Q: What does MACE-MPA-0 (machine-learned potential) give for orthorhombic TaW (space group #65) (uniaxial strain ∥ [010]: -3%)?
A: The lowest zone-centre optic mode frequency (negative when imaginary) is 125.1 cm⁻¹.

Q: What does DFT (PBEsol) give for rock-salt TiN (space group Fm-3m) (+1.5% uniaxial strain along [111], other dimensions held)?
A: The mean nearest-neighbour distance is 2.113 Å, the shortest Ti–neighbor distance in the first coordination shell is 2.113 Å and the longest center-to-vertex distance in the Ti coordination polyhedron is 2.113 Å.

Task: estimate the r2SCAN meta-GGA result for tetragonal Pb₄S₃SnTe₂ (space group #107).
Answer: mean atomic volume 29.7 A^3/atom

Q: What does DFT (PBE) give for orthorhombic Fe₃Ni₄Pd₄Pt (space group #25) (sheared by +1.5% between the [100] and [010] axes)?
A: The density of electronic states g(E) within roughly 0.4 eV on either side of the Fermi level is 0.950 states/eV per atom, the spin polarisation of the electronic states near the Fermi level is -58.31 %, the largest on-site spin moment is 3.202 Bohr magnetons, the strain energy Es is 0.951 meV per atom and the shear stress component is 1.562 GPa.

Task: estimate the DFT (PBEsol) result for hexagonal AlC₄SiW₆ (space group #187).
Answer: formation energy per atom 0.09 eV/atom

Task: estimate the DFT (PBE) result for hcp Pb (space group #194).
Answer: mean atomic volume 31.5 A^3/atom
As measured, it has a volume of 29.31 Å³/atom (diffraction).

Q: What does DFT (PBEsol) give for MgZnO2 (space group R-3m)?
A: The mean atomic volume is 9.5 A^3/atom.

Task: estimate the DFT-LDA result for Ti8CN3 (space group C222) (at 4 GPa).
Answer: mean atomic volume 12.0 A^3/atom